Task: estimate the DFT (PBE) result for WC-type niobium mononitride (-3.6% biaxial strain in the (10-10) plane, other dimensions held).
Answer: density of states within about 0.2 eV of the Fermi level 0.122 states/eV per atom, energy relative to the unstrained cell 78.53 meV/atom and mean in-plane stress, positive in tension -34.35 GPa

Q: What does DFT-LDA give for InBNAs in R3m, no. 160?
A: The density of states within about 0.2 eV of the Fermi level is 0.039 states/eV per atom.

Q: What does DFT (PBE) give for Pt2GeSi in Pmc21, no. 26?
A: The density of states within about 0.2 eV of the Fermi level is 0.246 states/eV per atom.

Task: estimate the SCAN result for TaSTe in R3m (on the lattice of ReSTe).
Answer: density of states within about 0.2 eV of the Fermi level 1.512 states/eV per atom and mean Fermi velocity 1.669 10⁵ m/s

Q: What does SCAN give for Ga2NP in P-6m2, no. 187 (remark: doubtful)?
A: The density of states within about 0.2 eV of the Fermi level is 0.042 states/eV per atom.

Q: What does r2SCAN+rVV10 give for palladium monosilicide in P213, no. 198 (on the lattice of CoSi)?
A: The density of states within about 0.2 eV of the Fermi level is 0.284 states/eV per atom.

Q: What does DFT (r2SCAN) give for PdNiGe2 (palladium nickel germanide) in Pmc21, no. 26?
A: The density of states within about 0.2 eV of the Fermi level is 0.240 states/eV per atom.

Q: What does MS2 give for the Mo-Ir compound MoIr3 in Pm-3m, no. 221?
A: The density of states within about 0.2 eV of the Fermi level is 0.759 states/eV per atom and the mean Fermi velocity is 4.730 10⁵ m/s.

Q: What does DFT (PBE) give for Zr2Si3C3Sn2 in P3m1?
A: The density of states within about 0.2 eV of the Fermi level is 0.527 states/eV per atom.

Task: estimate the DFT-LDA result for InBNSb in P3m1.
Answer: density of states within about 0.2 eV of the Fermi level 0.124 states/eV per atom, shear modulus (Hill average) 51.11 GPa, Young's modulus (Hill average) 131.5 GPa, elastic constant C11 187.3 GPa, elastic constant C12 73.90 GPa and elastic constant C13 38.89 GPa

Task: estimate the DFT-LDA result for SnSi2CGe2 in Imm2 (+2% biaxial strain in the (001) plane) (remark: doubtful: the k-mesh, or the interpolation on it, may be too coarse).
Answer: density of states within about 0.2 eV of the Fermi level 0.213 states/eV per atom

Task: estimate the MS2 result for HfVN2 (hafnium vanadium nitride) in P-6m2, no. 187.
Answer: density of states within about 0.2 eV of the Fermi level 0.462 states/eV per atom

Task: estimate the DFT-LDA result for gallium(II) sulfide in P63/mmc, no. 194 (started as NiAs type).
Answer: density of states within about 0.2 eV of the Fermi level 0.273 states/eV per atom, mean Fermi velocity 8.541 10⁵ m/s and energy relative to the P63/mmc structure 201.1 meV/atom

Q: What does DFT-LDA give for the Cu-Pt-Ni-Al compound Cu4PtNi2Al in R-3m, no. 166 (at 12 GPa)?
A: The density of states within about 0.2 eV of the Fermi level is 0.481 states/eV per atom.

Q: What does DFT (PBEsol) give for the Mn-Co compound MnCo3 in R-3m, no. 166 (remark: doubtful)?
A: The density of states within about 0.2 eV of the Fermi level is 1.273 states/eV per atom.

Q: What does r2SCAN+D3(BJ)-ATM give for Th2Tl in I4/mcm?
A: The density of states within about 0.2 eV of the Fermi level is 0.969 states/eV per atom.

Q: What does DFT (r2SCAN) give for ZrCrN2 (zirconium chromium nitride) in P4/mmm, no. 123?
A: The density of states within about 0.2 eV of the Fermi level is 0.318 states/eV per atom, the mean Fermi velocity is 6.100 10⁵ m/s, the spin polarisation near the Fermi level is 35.82 % and the largest spin moment on one atom is 3.033 μB.

Q: What does DFT (PBEsol) give for Sr2FeTaO6 in P4/mmm (+1.6% uniaxial strain along [100])?
A: The density of states within about 0.2 eV of the Fermi level is 0.281 states/eV per atom, the spin polarisation near the Fermi level is -43.14 % and the largest spin moment on one atom is 3.024 μB.

As measured, Ni3Fe (Pm-3m) has an ordered moment of 2.97 μB (for Fe, neutron diffraction).
Q: What does WC give for the Ni-Fe compound Ni3Fe in R-3m, no. 166?
A: The density of states within about 0.2 eV of the Fermi level is 1.222 states/eV per atom, the mean Fermi velocity is 2.696 10⁵ m/s, the spin polarisation near the Fermi level is -61.20 % and the largest spin moment on one atom is 2.354 μB.

Q: What does DFT (PBEsol) give for the W-Re compound W3Re in R-3m, no. 166?
A: The density of states within about 0.2 eV of the Fermi level is 0.706 states/eV per atom and the mean Fermi velocity is 6.530 10⁵ m/s.

Q: What does rev-vdW-DF2 give for NbTiN2 in P4/mmm?
A: The density of states within about 0.2 eV of the Fermi level is 0.462 states/eV per atom and the mean Fermi velocity is 7.725 10⁵ m/s.

Q: What does DFT (PBE) give for the Sc-Cu compound ScCu2 in I4/mmm, no. 139 (+0.8% biaxial strain in the (001) plane)?
A: The density of states within about 0.2 eV of the Fermi level is 0.396 states/eV per atom, the mean Fermi velocity is 5.003 10⁵ m/s, the energy relative to the unstrained cell is 0.782 meV/atom and the mean in-plane stress, positive in tension is 1.140 GPa.

When unstrained SrRuO3 (perovskite, Pnma) is measured, the ordered moment is 1.4 μB (for Ru, neutron diffraction).
Q: What does DFT (PBEsol) give for SRO in I4/mcm, no. 140 (+0.5% biaxial strain in the (110) plane)?
A: The density of states within about 0.2 eV of the Fermi level is 0.531 states/eV per atom, the spin polarisation near the Fermi level is -19.12 %, the largest spin moment on one atom is 1.127 μB, the energy relative to the unstrained cell is 0.540 meV/atom and the mean in-plane stress, positive in tension is 1.793 GPa.

Q: What does rSCAN give for CsCl-type AgLi in Pm-3m, no. 221?
A: The density of states within about 0.2 eV of the Fermi level is 0.278 states/eV per atom and the mean Fermi velocity is 10.72 10⁵ m/s.